When GeO₈SiSn₂ in Imm2 is calculated with HISS, the theoretical widest gap in the density of states around EF is 5.296 eV and the theoretical energy separation between the highest filled and lowest empty states is 5.296 eV.

We ran revTPSS on eulytine (Bi₄O₁₂Si₃) and found that its theoretical widest gap in the density of states around EF is 4.141 eV and its theoretical energy separation between the highest filled and lowest empty states is 4.141 eV. In experiments on Bi4O12Si3 (I-43d), the optical gap is 4.35 eV (single crystal, transmission cut-off wavelength).

When ClH₂HgN in Pmma is calculated with HSE06+D3(BJ), the theoretical widest gap in the density of states around EF is 3.699 eV and the theoretical energy separation between the highest filled and lowest empty states is 3.699 eV.

We ran mBJ on Cd₄Mg₂S₃Se₃ in P2/m and found that its theoretical widest gap in the density of states around EF is 1.220 eV and its theoretical energy separation between the highest filled and lowest empty states is 1.220 eV.

When HfTi3Si2C6 in P3m1 is calculated with DD-RSH-CAM, the theoretical widest gap in the density of states around EF is 1.445 eV and the theoretical energy separation between the highest filled and lowest empty states is 1.445 eV.

We ran HSE06+D3(BJ) on monoclinic As₂Te₃ and found that its theoretical widest gap in the density of states around EF is 0.540 eV and its theoretical energy separation between the highest filled and lowest empty states is 0.540 eV. When it is measured, the band gap is 1.0 eV (298 K).

When a neutral Sb-on-Fe antisite defect (Sb_Fe) in Ca₃Fe₃O₁₄SbSi₂ in P321 (simulation box of 46 atoms) is calculated with PBE0-1/3 (remark: not the ground state; doubtful), the theoretical widest gap in the density of states around EF is 1.808 eV.

When Ga-site Al (Al_Ga) in B1 GaN (1 out of 27) is calculated with HSE, the theoretical widest gap in the density of states around EF is 1.984 eV and the theoretical energy separation between the highest filled and lowest empty states is 1.984 eV. When undoped GaN (wurtzite, P63mc) is measured, the band gap is 3.4 eV (optical).

We ran HSE on a neutral Zn interstitial (Znᵢ) in SSe₂Te₃Zn₆ in Cm (simulation box of 24 atoms) and found that its theoretical widest gap in the density of states around EF is 0.913 eV and its theoretical energy separation between the highest filled and lowest empty states is 0.913 eV.

We ran vdW-DF2 on Al-site Cd (Cd_Al) in Ag₂AlBO₄ in I4̄ (1 out of 4) and found that its theoretical widest gap in the density of states around EF is 0.632 eV and its theoretical energy separation between the highest filled and lowest empty states is 0.000 eV.

When Zn2Si2As3Sb in C2 is calculated with TASK, the theoretical widest gap in the density of states around EF is 1.550 eV and the theoretical energy separation between the highest filled and lowest empty states is 1.550 eV.

When a neutral missing Lu atom (v_Lu) in AgCl₆Cs₂Lu in Fm3̄m (simulation box of 40 atoms) is calculated with r²SCAN, the theoretical widest gap in the density of states around EF is 3.908 eV and the theoretical energy separation between the highest filled and lowest empty states is 0.000 eV.

We ran HSE06+D3(BJ) on Br-site Se (Se_Br) in BrHIY in P6₃mc (1 out of 8) (remark: doubtful) and found that its theoretical widest gap in the density of states around EF is 3.232 eV, its net spin magnetization integrated over the cell is 1 μ_B and its largest local magnetic moment (spin contribution) is 0.549 μ_B.

We ran GGA-PBEsol on Zn4Ge4SiAs7 in P1 (middle pair) and found that its theoretical widest gap in the density of states around EF is 0.217 eV and its theoretical energy separation between the highest filled and lowest empty states is 0.000 eV.

We ran DD-r2SCANH on a neutral O interstitial defect (Oᵢ) in LiS₂Y in I4₁/amd (simulation box of 32 atoms) and found that its theoretical widest gap in the density of states around EF is 3.630 eV and its theoretical energy separation between the highest filled and lowest empty states is 3.630 eV.

When Br substituting for O (site 1 of 2) in NiB2O4 in C2/c (12.5% Br) is calculated with HSE (remark: not the ground state), the theoretical widest gap in the density of states around EF is 2.958 eV, the theoretical energy separation between the highest filled and lowest empty states is 2.958 eV, the net spin magnetization integrated over the cell is 3 μ_B and the largest local magnetic moment (spin contribution) is 1.436 μ_B.

When a neutral Y-on-In antisite defect (Y_In) (site 1 of 3) in In₃N₆Sc₂Y in Pmm2 (simulation box of 24 atoms) is calculated with DD-RSH-CAM, the theoretical widest gap in the density of states around EF is 2.573 eV and the theoretical energy separation between the highest filled and lowest empty states is 2.573 eV.

When Pb₅S₅SeSn in Pm is calculated with HSE, the theoretical widest gap in the density of states around EF is 0.480 eV and the theoretical energy separation between the highest filled and lowest empty states is 0.480 eV.

We ran DD-RSH-CAM on Ge-site Sn (Sn_Ge) in Ge₂N₂O in Cm (1 out of 12) and found that its theoretical widest gap in the density of states around EF is 5.426 eV and its theoretical energy separation between the highest filled and lowest empty states is 5.426 eV.

When a neutral Se vacancy (site 1 of 2) in Cd2Hg3S3Se2 in Imm2 (30-atom cell) is calculated with rev-vdW-DF2, the theoretical widest gap in the density of states around EF is 0.720 eV and the theoretical energy separation between the highest filled and lowest empty states is 0.720 eV.

We ran OFR2 on In-site Cd (Cd_In) (site 5 of 5) in As₃Ga₂In₅P₄ in Cm (1 out of 10) and found that its theoretical widest gap in the density of states around EF is 0.348 eV and its theoretical energy separation between the highest filled and lowest empty states is 0.000 eV.

We ran HSE on Zr-site In (In_Zr) in Na₂O₆TeZr in R3̄ (1 out of 4) and found that its theoretical widest gap in the density of states around EF is 3.935 eV, its theoretical energy separation between the highest filled and lowest empty states is 0.000 eV, its net spin magnetization integrated over the cell is 1 μ_B and its largest local magnetic moment (spin contribution) is 0.092 μ_B.

We ran r²SCAN on ordered ZnS₀.₃₇₅Se₀.₆₂₅ in R3m and found that its theoretical widest gap in the density of states around EF is 1.931 eV and its theoretical energy separation between the highest filled and lowest empty states is 1.931 eV.

We ran GGA-PBEsol on Te substituting for As (site 3 of 3) in Al6As5Sb in P-4m2 (1 in 20) and found that its theoretical widest gap in the density of states around EF is 0.867 eV and its theoretical energy separation between the highest filled and lowest empty states is 0.000 eV.